Calculated properties

Within hybrid DFT (HSE06), NbMo4Si (space group Amm2) is found to have a bulk elastic modulus of 251 GPa.

In2Ga3AlP6 (space group Pmm2) was studied in DFT (PBEsol), where its V/N equals 22 Å³/atom.

Within DFT (PBEsol), chalcopyrite CdSiSb₂ (remark: without LO-TO splitting) is found to have a top zone-centre optical mode of 332 cm⁻¹.

Sn₂PbSe₃ (space group Immm, #71) was studied in HLE17, where its calculated smallest valence-to-conduction band gap at the same k-point equals 0.493 eV.

Within DFT (LDA), PbTi (space group Cmcm, #63) is found to have a calculated VBM–CBM gap of 0.0 eV.

SnNi (space group P6₃/mmc, #194) (+0.75% uniaxial deformation along [0001]) was studied in WC (remark: without LO-TO splitting), where its top zone-centre optical mode equals 259 cm⁻¹.

Within WC, TiHfZnMgN₄ (space group P2/m, #10) ((001) biaxial strain, ε = +2.4%) is found to have a calculated VBM–CBM gap of 0.7 eV.

Within PET-OMat-S (machine-learned potential), KRb₂CsH₄ (space group Cmmm, #65) is found to have a bulk elastic modulus of 11 GPa.

InPtNb (space group F4̄3m, #216) was studied in GW (G0W0@r2SCAN), where its calculated smallest valence-to-conduction band gap at the same k-point equals 1.029 eV.

AlGa₃B₃N₇ (space group R3m, #160) (at 12 GPa) was studied in DFT (PBEsol), where its V/N equals 8 Å³/atom.

Within SOGGA, RbCs₂PF₆ (space group Fm3̄m, #225) is found to have a V/N of 20 Å³/atom.

W₂InCsO₈ (space group P3̄m1, #164) ((101̄0) biaxial strain, ε = -2%) was studied in DFT (r2SCAN), where its V/N equals 20 Å³/atom.

Within hybrid DFT (HSE06), BiScS₃ (space group R3c, #161) is found to have a calculated VBM–CBM gap of 2.5 eV.

Within DFT (r2SCAN), In2PAs (space group R3m) (+3% biaxial strain in the (0001) plane) (remark: without LO-TO splitting) is found to have a top zone-centre optical mode of 316 cm⁻¹.

Cu₂Ag₂TiZr₃ (space group I4mm, #107) was studied in PET-OMat-S (machine-learned potential), where its aggregate shear-wave velocity V_S equals 2.389 km s⁻¹ and its Debye temperature derived from elastic moduli equals 303.0 K.

LuCuGe (space group P63mc) was studied in DFT (PBEsol), where its elastic stiffness constant C33 equals 147.6 GPa, its elastic stiffness constant C44 equals 84.99 GPa, its Drude ħω_p (rms average over x, y and z) equals 2.398 eV, its Drude ħω_p (ab-plane component) equals 2.727 eV, its ω_p ∥ c equals 1.543 eV and its direction-averaged ρλ equals 49.37 10⁻¹⁶ Ω m².

Cs3RbS2 (space group P-4m2) (at 0.5 GPa) was studied in hybrid DFT (HSE06), where its calculated VBM–CBM gap equals 2.8 eV.

Fe₂CaSiP (space group I4mm, #107) was studied in DFT (PBEsol), where its elastic stiffness constant C33 equals 162.2 GPa, its elastic stiffness constant C44 equals 93.44 GPa, its Hill-averaged Poisson ratio equals 0.205, its polycrystalline longitudinal sound velocity equals 6.977 km s⁻¹, its aggregate shear-wave velocity V_S equals 4.249 km s⁻¹ and its Debye temperature derived from elastic moduli equals 576.8 K.

Within DFT (PBEsol), Al₃CuNiPt (space group P3m1, #156) (-1.2% uniaxial deformation along [11̄00]) is found to have a density of electronic states g(E) within roughly 0.2 eV on either side of the Fermi level of 0.252 states/eV per atom, a Drude ħω_p (rms average over x, y and z) of 6.000 eV, a direction-averaged ρλ of 11.86 10⁻¹⁶ Ω m² and a uniaxial normal stress (compression negative) of -1.695 GPa.

Within MACE-MPA-0 (machine-learned potential), Nb₄SrBaO₁₂ (space group P2/m, #10) is found to have a bulk elastic modulus of 112 GPa.

Ca2SeTe (space group R-3m) was studied in MACE-MPA-0+D3(BJ) (machine-learned potential), where its V/N equals 28 Å³/atom.

Within DFT (r2SCAN), Cd₄K₂Cs₂As₃P (space group Cm, #8) is found to have a V/N of 32 Å³/atom.

PbSn₂Si (space group P3m1, #156) was studied in hybrid DFT (HSE06) (remark: without LO-TO splitting), where its top zone-centre optical mode equals 413 cm⁻¹.

Cu2O (space group Pn-3m) (+1.5% biaxial strain in the (111) plane) was studied in DFT (PBEsol) (remark: without LO-TO splitting), where its top zone-centre optical mode equals 653 cm⁻¹. In the lab, unstrained Cu2O (cuprite, Pn-3m) shows a highest zone-centre phonon of 605 cm⁻¹ (single crystal, infrared reflectance with Kramers-Kronig transformation).